compound  symmetry  case  lab value  theory  remark  result
germanium(II) sulfide  P6_3mc  -  GeS (Pnma): volume 20.54 Å³/atom (diffraction)  PET-MAD-S 1.6 (machine-learned potential)  -  volume 24.7 Å³/atom
Ta2VMn  P2/m  -  -  GGA-PBE  -  bulk modulus 202 GPa
YCrSeO6  P-31c  -  -  r2SCAN meta-GGA  -  magnetic moment 0.33 μB/atom
Al3PAs2  Imm2  -  -  GGA-PBEsol  -  hole mass (harmonic mean over directions) 0.271 m_e; shear modulus (Hill average) 41.47 GPa; Young's modulus (Hill average) 105.5 GPa; Poisson's ratio (Hill average) 0.272; Vickers hardness (empirical estimate) 6.262 GPa
CsBi  P2_1/c  shear strain of +4.5% between the [001] and [010] directions  -  GGA-PBE  doubtful: the cell may not be fully relaxed  hole mass (harmonic mean over directions) 0.516 m_e
ordered Cd0.8Zn0.2Se  Imm2  -  -  PET-MAD-S 1.6 (machine-learned potential)  without LO-TO splitting  highest zone-center phonon 208 cm-1
TiSi3O8  P-4m2  -  -  rSCAN  doubtful  electron effective mass 3.67 m_e
TlGaSeTe  Fmmm  uniaxial strain ∥ [100]: -2%  -  PET-OMat-S (machine-learned potential)  -  energy relative to the unstrained cell 2.345 meV/atom; uniaxial stress, positive in tension -1.240 GPa
ordered SnSe1.25S0.75  Cm  [100] axis strained by +1%, remaining dimensions unchanged  -  HSE06@PBE  -  computed smallest direct gap 1.049 eV
A15 Nb3Ir  -  (001) plane strained biaxially by +2.4%, remaining dimensions unchanged  -  GGA-PBEsol  doubtful: the k-mesh, or the interpolation on it, may be too coarse  density of states within about 0.2 eV of the Fermi level 0.667 states/eV per atom
SnGeSi2O8  Imm2  -2% biaxial strain in the (010) plane  -  DFT-LDA  -  hole mass (harmonic mean over directions) 1.317 m_e
Ag2TaNbS6  Pmc21  -  -  MACE-MPA-0 (machine-learned potential)  -  shear modulus (Hill average) 11.89 GPa; Young's modulus (Hill average) 30.30 GPa
Hf2Zr2C3N  R-3m  -  -  vdW-DF-C09  doubtful: it includes the strain energy of another functional's geometry  formation energy -1.39 eV/atom
ordered Ge0.5Si0.5O2  Cmmm  under 6 GPa pressure  -  GGA-PBEsol  -  static dielectric constant 11.5
copper monoiodide  P3m1  biaxially strained by +2% in the (0001) plane  unstrained CuI (F-43m): volume 29.08 Å³/atom (diffraction)  MACE-MPA-0+D3(BJ) (machine-learned potential)  -  volume 26.1 Å³/atom
mohite (dicopper tin trisulfide)  -  -  -  GGA-PBE  -  shortest distance from Sn to its first shell of neighbours 2.439 Å; longest distance from Sn to its first shell of neighbours 2.549 Å
MgScGaSnN4  Pm  -  -  GGA-PBE  -  computed band gap 1.30 eV
CoZnSiO4  Imma  biaxially strained by -1% in the (100) plane  -  GGA-PBEsol  -  lattice constant a 5.658 Å; lattice constant b 5.702 Å; lattice constant c 8.330 Å; density 5.348 g/cm³; mean distance to the nearest neighbour 1.845 Å; shortest distance from Co to its first shell of neighbours 1.927 Å
ZrGeO4  I-4m2  at 8 GPa  -  HSE06@PBE  -  computed band gap 5.01 eV
GST-124  -  two-dimensional crystal  -  DFT-LDA  -  computed band gap 0.25 eV
Y6ScGaN8  C2/m  -  -  SevenNet-l3i5 (machine-learned potential)  -  volume 13.8 Å³/atom
ZrMoO5  I4mm  under 8 GPa pressure  -  GGA-PBEsol  -  volume 17.9 Å³/atom
Mg5SSe2Te2  Imm2  -  -  GGA-PBEsol  -  volume 28.0 Å³/atom
Zn2GaIn3O8  R-3m  -  -  HSE06@PBE  -  computed band gap 2.99 eV